Simulation summary

hexagonal I1 K10 N3 [P-6m2]; PBEsol; formation energy from the elements: 0.17 eV/atom
trigonal C2 Nb1 Si1 [P3m1]; r2SCAN; D(E) averaged from about 0.4 eV below to about 0.4 eV above E_F: 0.337 states/eV per atom
hexagonal ordered Nb0.5Ta0.5N [P-6m2], P-6m2-type order, 25% pairs of dissimilar atoms; r2SCAN; lattice constant a: 2.946 angstrom; c lattice constant: 5.768 angstrom; mass density: 11.56 g/cm3; ⟨d_NN⟩: 2.227 angstrom
cubic ordered Sc0.25Al0.75N [P-43m]; MACE-MPA-0 (machine-learned potential); volume: 11.6 Å3/atom
rhombohedral ordered Hf0.25Zr0.75O2 [R-3m]; CHGNet 0.3.0 (machine-learned potential); volume: 11.3 Å3/atom
monoclinic In1 S2 Se2 V1 [Cm]; LDA (remark: doubtful: it includes the strain energy of another functional's geometry); formation energy from the elements: -0.53 eV/atom
hexagonal As1 B4 N3 [P-6m2]; WC; direction-averaged hole mass m_h (harmonic mean): 0.069 m0
LaTiFe4Si4 [C2/m], -1.5% uniaxial strain along [010]; PBE; largest Si–ligand distance in the first coordination shell: 2.468 angstrom; average strain perpendicular to the loading direction: 0.501 %
SnGeS2 [P4/mmm]; PBEsol+SOC (remark: doubtful: it includes the strain energy of another functional's geometry); formation energy from the elements: -0.30 eV/atom
Na3Li3Sb2 [P3m1], on the lattice of Na3Li3As2; r2SCAN; electron band mass: 0.35 m0
orthorhombic Br1 In1 O3 Sn1 [Pmmm], ε_biax = +2.4% in the (001) plane; r2SCAN (remark: doubtful); D(E) averaged from about 0.2 eV below to about 0.2 eV above E_F: 0.101 states/eV per atom
β-Mn2V2O7, +3% axial strain along [100] at fixed cross-section; r2SCAN; maximum site-projected spin moment: 4.419 μ_B; E(ε) − E(0): 4.178 meV atom⁻¹; uniaxial stress (tension positive): 3.447 GPa [measured: unstrained Mn2V2O7 (alpha, triclinic, P-1): ordered moment 5.19 μB (single crystal, for Mn, 4 K, single-crystal neutron diffraction refinement)]